DFT results

Ni (Fm-3m) by GGA-PBE -> magnetic moment 0.6 μB/atom [measured: saturation moment per atom = 0.61 μB (fcc, 0 K)]
Cu2CoMnO4 (I-4m2) by PW91 -> magnetic moment 0.7 μB/atom
HfVS<sub>4</sub> (hafnium vanadium sulfide), 2D sheet, +4% biaxial strain in its plane by MS2 -> magnetic moment 0.2 μB/atom
EuGeN2 (P3m1), -1.2% uniaxial strain along [1-100] by GGA-PBEsol -> magnetic moment 1.7 μB/atom
TiTaO<sub>4</sub> (titanium tantalum oxide) (Cmmm, no. 65), on the lattice of YTaO4 by r²SCAN -> magnetic moment 0.2 μB/atom
KOTeV (Pmm2, no. 25) by GGA-PBEsol -> magnetic moment 0.6 μB/atom
intermetallic Mn<sub>2</sub>Co<sub>3</sub>Ni<sub>3</sub> (P-4m2, no. 115), +2% uniaxial strain along [001], other dimensions held by GGA-PBE -> magnetic moment 1.4 μB/atom
face-centered cubic cobalt, -2.4% biaxial strain in the (001) plane by GGA-PBEsol -> magnetic moment 1.6 μB/atom [measured: unstrained Co (Fm-3m): net moment = 1.75 μB/atom (extrapolated to 0 K, by extrapolation from cubic alloys)]
GdCuPbSe<sub>3</sub> (gadolinium copper lead selenide) (Pnma, no. 62) by PBE+U -> magnetic moment 1.2 μB/atom
MnPd (R-3m) by AM05 (remark: not the ground state) -> magnetic moment 2.1 μB/atom
Fe3Co2Ni7 (P-4m2), +2.4% biaxial strain in the (001) plane by revPBE -> magnetic moment 1.3 μB/atom
double perovskite Ba<sub>2</sub>CaO<sub>6</sub>Os, +1% biaxial strain in the (111) plane by GGA-PBEsol (remark: not the ground state) -> magnetic moment 0.2 μB/atom
CNTiW (P3m1, no. 156) by LDA -> magnetic moment 0.0 μB/atom
FeCo<sub>3</sub>S<sub>8</sub> (iron cobalt sulfide) (R-3, no. 148) by LDA (VWN) -> magnetic moment 0.2 μB/atom
Co2PtNi9 (P4/mmm) by WC -> magnetic moment 0.8 μB/atom
double perovskite Ba<sub>2</sub>CaIrO<sub>6</sub>, +2.4% uniaxial strain along [001], other dimensions held by GGA-PBE (remark: not the ground state) -> magnetic moment 0.3 μB/atom